{"formula": "SiSn", "sg": "P3m1", "case": "+2% (11-20) biaxial strain", "xc": "GGA-PBEsol", "calculated band-gap energy [eV]": 0.00}
{"formula": "WMoS4", "case": "2D sheet, under an in-plane biaxial strain of -2%", "xc": "HSE06@PBE", "calculated band-gap energy [eV]": 2.33}
{"formula": "YAlN2", "sg": "R-3m", "xc": "HSE06@PBE", "calculated band-gap energy [eV]": 1.83}
{"formula": "InGa2BN4", "sg": "P3m1", "xc": "GGA-PBEsol", "calculated band-gap energy [eV]": 0.85}
{"formula": "ZrTiSe4", "sg": "P-4m2", "case": "at 2 GPa", "xc": "r2SCAN meta-GGA", "calculated band-gap energy [eV]": 0.16}
{"formula": "LiAgNb2O6", "sg": "R3", "xc": "HSE06@PBE", "calculated band-gap energy [eV]": 4.54}
{"formula": "Ga2AlN3", "sg": "R3", "xc": "PBE+D3(BJ)", "calculated band-gap energy [eV]": 2.55, "experimental value": "Ga2AlN3 (alloy, P63mc): band gap 4.09 eV (film, photoluminescence peak)"}
{"formula": "GeSiO4", "sg": "Cmmm", "case": "+3% [010] uniaxial strain", "xc": "HSE06 hybrid DFT", "calculated band-gap energy [eV]": 4.41}
{"formula": "Cu2Sc2S3Se", "sg": "C2", "xc": "GLLB-SC", "calculated band-gap energy [eV]": 2.66}
{"formula": "Cu4SnSiO8", "sg": "P2/m", "case": "under biaxial strain of +3% in the (001) plane, other dimensions fixed", "xc": "GGA-PBE", "calculated band-gap energy [eV]": 0.00}
{"formula": "Bi4O3Se3", "sg": "C2", "case": "on the lattice of Bi4O3S3", "xc": "PBE+D3(BJ)", "calculated band-gap energy [eV]": 0.00}
{"formula": "MgC2", "sg": "I4/mmm", "xc": "GGA-PBE", "calculated band-gap energy [eV]": 1.76}
{"formula": "Nb5MoC3N3", "sg": "P3m1", "case": "-0.75% (0001) biaxial strain", "xc": "GGA-PBE", "calculated band-gap energy [eV]": 0.00}
{"formula": "strontium zirconate", "sg": "Imma", "xc": "r2SCAN meta-GGA", "calculated band-gap energy [eV]": 1.74}
{"formula": "Al3AsS3", "sg": "R3m", "xc": "revPBE", "calculated band-gap energy [eV]": 0.00}
{"formula": "As2SeS2", "case": "2D sheet, under an in-plane biaxial strain of -2%", "xc": "HSE06 hybrid DFT", "calculated band-gap energy [eV]": 2.83}